First-principles data

At the MEAM (force field) level, Cu3Pt (P4/nmm) shows an average volume per atom of 12.7 Å³ per atom.
According to SevenNet-l3i5 (machine-learned potential), perovskite-type BRh3Sm has an isotropic aggregate VP of 4.847 km/s, a S-wave velocity of the polycrystalline material of 2.177 km/s and an elastic-constant Debye temperature TD of 294.6 K.
According to HSE03, Au2In3Pt (P4/mmm) (at the lattice parameters of Mg3PtAu2) has a computed energy band gap of 0.00 eV.
At the PET-OMAD-S (machine-learned potential) level, Ga4La3Pd4 (Immm) (remark: doubtful: it relaxed to a cell whose proportions differ from the given one's by over 8%) shows an E_f of -0.82 eV/atom.
At the GGA-PBEsol level, Bi2NbSi2Zr (P4mm) (+2.4% [001] uniaxial strain) shows a computed energy band gap of 0.00 eV.
At the r2SCAN+rVV10 level, NNb2 (I41/amd) shows an E_f of -1.01 eV/atom. Experiment gives NNb2 (phase not stated) a formation enthalpy of -256 kJ/mol.
At the LDA+SOC level, Co3CuPt4 (P4/mmm) shows a mean density of states in a window of roughly ±0.2 eV centred on EF of 1.104 states/eV per atom, a largest on-site spin moment of 1.763 μ_B and a magnitude of the largest atomic orbital magnetic moment of 0.092 μ_B.
At the mBJ level, KO2Yb (R-3m) (remark: 4f levels left out) shows a computed minimum direct band gap of 6.545 eV.
According to GGA-PBEsol, AuInNi8Sn2 (P3m1) has a density of 10.63 g cm⁻³, a mean nearest-neighbor separation of 2.517 Å, a cell length a of 4.158 Å, a unit cell dimension c of 10.63 Å and an average distance from the In site to its 8 nearest neighbors of 2.694 Å.
According to GGA-PBEsol, LaOPZn (R-3m) has an E_f of -1.94 eV/atom.
At the optB88-vdW level, CS2 (P42/mnm) (pressure: 4 GPa) shows a computed energy band gap of 1.82 eV.
At the r2SCAN+SOC level, TaGeW2Si2 (Amm2) (remark: doubtful: it includes the strain energy of another functional's geometry) shows an E_f of 0.19 eV/atom.
According to TASK, Ag3As2CsRb2 (R-3m) (-4.5% biaxial (0001) strain at constant perpendicular cell length) has a mh* (harmonic average over directions) of 0.618 mₑ.
According to GGA-PBEsol, FeTe (Fm-3m) (remark: not the ground state; doubtful) has a density of 7.824 g cm⁻³, a mean nearest-neighbor separation of 2.690 Å, a cell length a of 5.380 Å and an average distance from the Fe site to its 6 nearest neighbors of 2.690 Å. When FeTe (P4/nmm) is measured, the density is 6.8 g/cm³.
At the HSE level, NaScTe2 (R-3m) shows a CBM effective mass of 0.55 mₑ.
According to HSE06+D3, Se2Si (P21/c) has an average volume per atom of 28.5 Å³ per atom. Experimentally, Se2Si (Ibam) has a volume of 28.28 Å³/atom (diffraction).